- K2MoOBr5 in I4mm: DFT-HSE06 average volume per atom 31.8 Å³ per atom
- Ba2ScBiO6 in R-3, +2% biaxial strain in the (0001) plane: DFT-PBEsol average volume per atom 14.9 Å³ per atom
- orthorhombic nickel monosilicide in Pnma, +2% (100) biaxial strain: DFT-PBEsol average volume per atom 12.1 Å³ per atom [lab value: unstrained NiSi (Pnma): volume 12.15 Å³/atom (diffraction)]
- SrSnS2 in Pm: PET-OMat-S (machine-learned potential) average volume per atom 27.3 Å³ per atom
- NaTlO2 in R3m: SOGGA average volume per atom 13.8 Å³ per atom
- magnesium titanium trioxide perovskite in Pnma: DFT-PBEsol average volume per atom 9.8 Å³ per atom [lab value: MgTiO3 (R-3): volume 10.25 Å³/atom (diffraction)]
- ordered K0.5Li0.5CuBr2 in I222, under uniaxial strain of -0.5% in the [010] direction: CHGNet 0.3.0 (machine-learned potential) average volume per atom 28.2 Å³ per atom
- ordered Mg0.25Zn0.75Te0.5S0.25Se0.25 in Amm2: DFT-r2SCAN average volume per atom 25.7 Å³ per atom